First-principles data

Task: estimate the r2SCAN result for AlPt$_2$ [Pnma] ((100) biaxial strain, ε = +1.5%).
Answer: DOS near E$_F$ (about ±0.4 eV) 0.353 states/eV per atom, elastic strain energy 6.765 meV/atom and mean in-plane stress σ$_∥$ (positive = tensile) 4.904 GPa

Q: What does PET-OMat-S (machine-learned potential) give for Fe2PdPtTe8 [C2/m] (-1% biaxial strain in the (001) plane)?
A: The elastic strain energy is 0.957 meV/atom and the mean in-plane stress σ$_∥$ (positive = tensile) is -0.642 GPa.

Task: estimate the LDA result for Y2SeO6 [I-42m].
Answer: theoretical band gap E$_g$ 3.81 eV

Q: What does MACE-MPA-0 (machine-learned potential) give for half-Heusler SnInLi [F-43m]?
A: The volume is 25.8 A^3/atom.
Experimentally, SnInLi (F-43m) has a volume of 24.80 Å³/atom (diffraction).

Task: estimate the r2SCAN result for Cd$_2$Sr$_3$O$_5$ [Immm].
Answer: volume 16.2 A^3/atom

Task: estimate the LDA result for Sr2Cu2Cr2TeS5 [Pm] (on the lattice of Ba2Cu2Cr2TeS5).
Answer: largest local spin magnetic moment μ$_{spin}$ 2.815 μB

Q: What does r2SCAN give for In$_2$Ag$_2$Au [I4mm]?
A: The volume is 20.0 A^3/atom.

Q: What does SevenNet-l3i5 (machine-learned potential) give for F<sub>2</sub>H<sub>4</sub>LuSc [No. 139]?
A: The volume is 17.4 A^3/atom.

Task: estimate the WC result for FeLa$_2$MgO$_6$ [C2/m] (external pressure of 6 GPa).
Answer: DOS near E$_F$ (about ±0.2 eV) 0.509 states/eV per atom, spin polarization near E$_F$ -100 % and largest local spin magnetic moment μ$_{spin}$ 1.617 μB

Task: estimate the HSE06 result for Al$_4$Fe$_3$Mn$_2$ [P-3m1] (external pressure of 12 GPa) (remark: doubtful).
Answer: theoretical band gap E$_g$ 0.00 eV

Q: What does MACE-MPA-0 (machine-learned potential) give for hexagonal La2O2S [P-3m1] (+3% biaxial strain in the (0001) plane)?
A: The volume is 20.6 A^3/atom.
Experimentally, unstrained La2O2S (P-3m1) has a volume of 19.70 Å³/atom (diffraction).

Task: estimate the SevenNet-l3i5+D3(BJ) (machine-learned potential) result for BeCd$_5$S$_3$Te$_3$ [Cm].
Answer: volume 27.3 A^3/atom

Task: estimate the WC result for MnPtNiIn [F-43m] (at 4 GPa).
Answer: DOS near E$_F$ (about ±0.2 eV) 0.588 states/eV per atom, mean carrier speed at the Fermi energy 5.294 10⁵ m/s, spin polarization near E$_F$ -28.11 % and largest local spin magnetic moment μ$_{spin}$ 3.586 μB

Q: What does vdW-DF2 give for Al$_2$LuLaO$_6$ [P4/mmm]?
A: The m$_e$* is 0.68 m_e.

Task: estimate the TPSSh result for FeWCl7 [P1].
Answer: magnetic moment per atom 0.33 μB/atom

Task: estimate the HSE06 result for NaNbO3 [Pm-3m] (at 2 GPa).
Answer: a-axis length 3.920 angstrom, density 4.518 g/cm^3, ⟨d$_{NN}$⟩ 2.122 angstrom, smallest first-neighbour distance of sodium 2.772 angstrom, maximum first-shell bond length around sodium 2.772 angstrom and change in cell volume -0.941 %
As measured, NaNbO3 (cubic perovskite, Pm-3m) at ambient pressure has a = 3.949 Å. As measured, NaNbO3 (orthorhombic, Pbcm) at ambient pressure has a density of 4.55 g/cm³.